First-principles data

At the PBEsol level, trigonal Cu2AlGaO4 (P-3m1, trigonal) shows a shear modulus (Hill average) of 70.65 GPa, a Young's modulus (Hill average) of 186.7 GPa, an elastic constant C11 of 267.9 GPa, an elastic constant C12 of 82.52 GPa and an elastic constant C13 of 102.5 GPa. According to EAM (force field), TiTaCo6 (P4/mmm) has a shear modulus (Hill average) of 67.95 GPa, a Young's modulus (Hill average) of 181.6 GPa, an elastic constant C11 of 236.8 GPa, an elastic constant C12 of 167.0 GPa, an elastic constant C13 of 157.0 GPa and an elastic constant C33 of 230.7 GPa. According to MACE-MPA-0 (machine-learned potential), trigonal Cd5HgS3Se3 (P3m1, trigonal) has a shear modulus (Hill average) of 13.27 GPa, a Young's modulus (Hill average) of 36.18 GPa, an elastic constant C11 of 66.76 GPa, an elastic constant C12 of 34.90 GPa, an elastic constant C13 of 30.10 GPa and an elastic constant C33 of 72.98 GPa. According to PET-OMat-S (machine-learned potential), Hf3N4 (I-43d) has a shear modulus (Hill average) of 30.16 GPa, a Young's modulus (Hill average) of 84.63 GPa, an elastic constant C11 of 165.5 GPa, an elastic constant C12 of 135.7 GPa and an elastic constant C44 of 48.22 GPa. According to LDA, AlSb (F-43m) has a shear modulus (Hill average) of 30.56 GPa, a Young's modulus (Hill average) of 77.66 GPa, an elastic constant C11 of 84.47 GPa, an elastic constant C12 of 42.33 GPa and an elastic constant C44 of 39.22 GPa. Measurements on AlSb (F-43m) find a shear modulus of 31.9 GPa, a Young's modulus of 83 GPa (polycrystal, 298 K), a C11 of 87.7 GPa (single crystal, 300 K), a C12 of 44.27 GPa (single crystal, 300 K) and a C44 of 41.55 GPa (sphalerite, 300 K, ultrasonic wave propagation). At the r2SCAN level, cubic PtAs2 (Pa-3, cubic) shows a shear modulus (Hill average) of 97.98 GPa, a Young's modulus (Hill average) of 242.4 GPa, an elastic constant C11 of 332.9 GPa, an elastic constant C12 of 63.82 GPa and an elastic constant C44 of 79.08 GPa. At the LDA level, rhombohedral In2TeSe (R3m, rhombohedral) (remark: doubtful) shows a shear modulus (Hill average) of 14.23 GPa, a Young's modulus (Hill average) of 36.45 GPa, an elastic constant C11 of 63.48 GPa, an elastic constant C12 of 20.41 GPa, an elastic constant C13 of 15.49 GPa and an elastic constant C33 of 33.31 GPa. At the PET-OMat-S (machine-learned potential) level, tetragonal Ru3Co2Ni3 (P-4m2, tetragonal) shows a shear modulus (Hill average) of 101.5 GPa, a Young's modulus (Hill average) of 261.8 GPa, an elastic constant C11 of 285.1 GPa, an elastic constant C12 of 182.0 GPa, an elastic constant C13 of 159.1 GPa and an elastic constant C33 of 293.4 GPa. At the PBE+D3 level, LaAs (P63/mmc) (started as NiAs type) shows a shear modulus (Hill average) of 34.98 GPa, a Young's modulus (Hill average) of 88.89 GPa and an energy relative to the rocksalt structure of 210.4 meV/atom. At the MACE-MPA-0 (machine-learned potential) level, rhombohedral Fe3SnGe (R3m, rhombohedral) shows a shear modulus (Hill average) of 42.98 GPa, a Young's modulus (Hill average) of 110.8 GPa, an elastic constant C11 of 172.2 GPa, an elastic constant C12 of 84.53 GPa, an elastic constant C13 of 32.12 GPa and an elastic constant C33 of 154.2 GPa. According to MACE-MPA-0 (machine-learned potential), tetragonal TiSiO4 (I41md, tetragonal) has a shear modulus (Hill average) of 140.8 GPa, a Young's modulus (Hill average) of 354.3 GPa, an elastic constant C11 of 465.9 GPa, an elastic constant C12 of 33.41 GPa, an elastic constant C13 of 173.9 GPa and an elastic constant C33 of 565.5 GPa. At the PET-OMAD-S (machine-learned potential) level, tetragonal Pt8In2P (P4/mmm, tetragonal) shows a shear modulus (Hill average) of 59.75 GPa, a Young's modulus (Hill average) of 163.9 GPa, an elastic constant C11 of 276.5 GPa, an elastic constant C12 of 198.1 GPa, an elastic constant C13 of 168.5 GPa and an elastic constant C33 of 290.1 GPa. According to PET-OMat-S+D3(BJ) (machine-learned potential), rhombohedral Rb4CdAsP (R3m, rhombohedral) has a shear modulus (Hill average) of 6.31 GPa, a Young's modulus (Hill average) of 16.53 GPa, an elastic constant C11 of 25.16 GPa, an elastic constant C12 of 8.94 GPa, an elastic constant C13 of 7.78 GPa and an elastic constant C33 of 31.60 GPa. According to GFN1-xTB (tight binding), tetragonal In5AlP6 (P-4m2, tetragonal) has a shear modulus (Hill average) of 26.71 GPa, a Young's modulus (Hill average) of 70.97 GPa, an elastic constant C11 of 110.4 GPa, an elastic constant C12 of 41.65 GPa, an elastic constant C13 of 57.25 GPa and an elastic constant C33 of 88.83 GPa. At the PET-MAD-S 1.6 (machine-learned potential) level, rhombohedral Hf2Nb2C3N (R3m, rhombohedral) shows a shear modulus (Hill average) of 162.2 GPa, a Young's modulus (Hill average) of 399.8 GPa, an elastic constant C11 of 463.7 GPa, an elastic constant C12 of 125.4 GPa, an elastic constant C13 of 159.0 GPa and an elastic constant C33 of 427.6 GPa. According to PW91, rock-salt GeSe (Fm-3m) has a shear modulus (Hill average) of 44.44 GPa, a Young's modulus (Hill average) of 106.6 GPa, an elastic constant C11 of 160.1 GPa, an elastic constant C12 of 8.67 GPa, an elastic constant C44 of 30.63 GPa and a Poisson's ratio (Hill average) of 0.200.